First-principles data

Within revPBE, Ni₂Zn₃Si (nickel zinc silicide) (Fd3̄m, cubic) (at 9 GPa) (remark: doubtful) is found to have a DOS within ~0.4 eV of E_F of 0.299 states/eV per atom.
CdZn₃O₄ (cadmium zinc oxide) (Amm2, orthorhombic) (biaxially strained by +4.5% in the (001) plane) was studied in SevenNet-l3i5+D3(BJ) (machine-learned potential), where its strain energy E_s equals 9.434 meV/atom and its mean in-plane stress (negative in compression) equals 2.409 GPa.
Within DFT-PBE, CoNiSi₄ (cobalt nickel silicide) (R3̄m, rhombohedral) (under uniaxial strain of +1.5% in the [112̄0] direction) is found to have a strain averaged over the two transverse directions of -0.410 %.
LuAlO₃ (lutetium orthoaluminate) (C2/m, monoclinic) was studied in MACE-MPA-0 (machine-learned potential), where its average volume per atom equals 11.4 Å^3/atom.
InGaAlSb₃ (indium gallium aluminum antimonide) (P3m1, trigonal) (under uniaxial strain of +2.25% in the [11̄00] direction) was studied in DFT-PBEsol, where its strain energy E_s equals 3.121 meV/atom and its tension-positive uniaxial stress equals 1.503 GPa.
Within HSE06@PBE, TaNbO₅ (tantalum niobium oxide) (Pmm2, orthorhombic) (under uniaxial strain of -3% in the [001] direction) is found to have a theoretical VBM–CBM gap of 3.65 eV.
WTiSTe₃ (P3̄m1, trigonal) was studied in SevenNet-l3i5 (machine-learned potential) (remark: doubtful: it includes the strain energy of another functional's geometry), where its formation energy from the elements equals -0.53 eV atom⁻¹.
Within SCAN, Ti₄H₅ (titanium hydride) (P4̄2m, tetragonal) (biaxially strained by +3% in the (001) plane) is found to have a DOS within ~0.2 eV of E_F of 0.567 states/eV per atom.
VNbO₄ (vanadium niobium oxide) (P4̄2₁m, tetragonal) (ISPIN = 1) was studied in DFT-r2SCAN (remark: doubtful), where its DOS within ~0.4 eV of E_F equals 0.732 states/eV per atom.
Within DFT-PBEsol, 4H-zinc monosulfide (biaxially strained by +1.6% in the (0001) plane, cell otherwise fixed) is found to have a mean nearest-neighbour distance of 2.340 Å, a shortest S–neighbor distance in the first coordination shell of 2.337 Å and a maximum distance from S to its first-shell neighbors of 2.348 Å.
Li₄NH (lithium nitride hydride) (I4₁/a, tetragonal) was studied in DFT-PBE, where its average electron effective mass equals 0.48 m_0.
Within revTPSS, Ta₆NbC₇ (tantalum niobium carbide) (R3̄m, rhombohedral) (at 6 GPa) is found to have a theoretical VBM–CBM gap of 0.00 eV.
Within MACE-MPA-0 (machine-learned potential), CdHgZn₂S₄ (cadmium mercury zinc sulfide) (P3m1, trigonal) is found to have a modulus of rigidity (Hill average) of 20.47 GPa, a Young's modulus (Voigt–Reuss–Hill average) of 54.80 GPa, a C11 of 82.08 GPa, a C12 of 43.05 GPa, a C13 of 37.96 GPa and a C33 of 111.0 GPa.
Within DFT-PBE, CuRuRhNi intermetallic (F4̄3m, cubic) (in the unit cell of CuRuCoNi) is found to have a DOS within ~0.2 eV of E_F of 0.957 states/eV per atom, a mean Fermi velocity ⟨v_F⟩ of 1.982 10⁵ m/s and a maximum site-projected spin moment of 0.000 μB.
Within DFT-PBE, Zn₄ZrSb₂As₂ (P4/mmm, tetragonal) is found to have a DOS within ~0.2 eV of E_F of 0.288 states/eV per atom.
tetragonal strontium tin oxide (I4/mcm, tetragonal) was studied in DFT-r2SCAN, where its formation energy from the elements equals -2.48 eV atom⁻¹.
Cs₂MnFeS₄ (cesium manganese iron sulfide) (Imm2, orthorhombic) (biaxially strained by -3% in the (001) plane, cell otherwise fixed) was studied in PET-OMat-S (machine-learned potential) (remark: not the ground state), where its strain energy E_s equals 5.643 meV/atom and its mean in-plane stress (negative in compression) equals -1.144 GPa.
LiTaO₃ (lithium metatantalate) (Cmcm, orthorhombic) was studied in MACE-MPA-0 (machine-learned potential), where its bulk elastic modulus equals 63 GPa. Experimentally, LiTaO3 (trigonal, R3c) has a bulk modulus of 126.36 GPa (298 K, Hill average of measured adiabatic single-crystal elastic constants).
Within PBE+D3(BJ), Na2InSn (P63/mmc) (remark: doubtful; without LO-TO splitting) is found to have a highest optical phonon frequency at Γ of 175 cm-1.
Within GW (G₀W₀@PBEsol), In2SeS (P-6m2) (-1.5% uniaxial strain along [11-20]) is found to have a theoretical E_g^dir of 1.155 eV.
pyrite-type nickel disulphide (biaxially strained by +2% in the (001) plane, cell otherwise fixed) was studied in DFT-PBEsol, where its theoretical VBM–CBM gap equals 0.00 eV. When unstrained NiS2 (cubic pyrite, Pa-3) is measured, the band gap is 0.5 eV (optical spectroscopy).
zincblende cadmium(II) telluride (F4̄3m, cubic) (biaxially strained by -0.5% in the (110) plane) was studied in DFT-PBE, where its average volume per atom equals 36.2 Å^3/atom. Measurements on unstrained CdTe (F-43m) find a volume of 34.01 Å³/atom (diffraction).
Within PET-OMat-S (machine-learned potential), CoGa₂Te₄ (cobalt gallium telluride) (P4̄2m, tetragonal) is found to have a modulus of rigidity (Hill average) of 14.19 GPa, a Young's modulus (Voigt–Reuss–Hill average) of 36.96 GPa, a C11 of 42.64 GPa, a C12 of 25.91 GPa, a C13 of 25.15 GPa and a C33 of 42.89 GPa.
Within DFT-PBE, DyMn₂Ge (dysprosium manganese germanide) (Pnma, orthorhombic) (remark: 4f levels left out) is found to have a theoretical k-mesh bandgap (can be wider than the actual bandgap, values under 0.1 eV given as 0) of 0.00 eV.
Within HSE06@PBE, Ga₃P₂Sb (I4̄m2, tetragonal) (biaxially strained by -4.5% in the (110) plane) is found to have a theoretical VBM–CBM gap of 0.91 eV. In experiments on Ga3P2Sb (alloy, F-43m), the band gap is 1.65 eV (film).
Within DFT-PBEsol, tetragonal lanthanum orthovanadate (biaxially strained by +1% in the (100) plane) is found to have an average volume per atom of 15.1 Å^3/atom. Experimentally, unstrained LaVO4 (P21/c) has a volume of 13.91 Å³/atom (diffraction).
L12 MnNi₃ (Pm3̄m, cubic) was studied in MS2, where its net spin moment equals 1.37 Bohr magnetons per atom. Experiment gives it a saturation moment per atom of 1.02 μB (Cu3Au type (L1_2)).
TaVN₂ (tantalum vanadium nitride) (Amm2, orthorhombic) was studied in MACE-MPA-0 (machine-learned potential), where its average volume per atom equals 9.9 Å^3/atom.
Within DFT-PBE, Ni₂Ga₂Sn intermetallic (P4̄c2, tetragonal) is found to have a formation energy from the elements of -0.16 eV atom⁻¹.
Co₂OS (P6̄m2, hexagonal) was studied in DFT-PBEsol, where its formation energy from the elements equals -0.48 eV atom⁻¹.
Sn7ZnO8 (Cm) (+2% uniaxial strain along [100], other dimensions held) was studied in DFT (LDA), where its hole effective mass (harmonic mean over directions) equals 2.280 m_0.
Fe2HfSi2 (Pbcm) (-4.5% biaxial strain in the (100) plane, other dimensions held) was studied in DFT-PBE, where its mean nearest-neighbour distance equals 2.332 Å, its shortest Hf–neighbor distance in the first coordination shell equals 2.639 Å and its maximum distance from Hf to its first-shell neighbors equals 3.188 Å.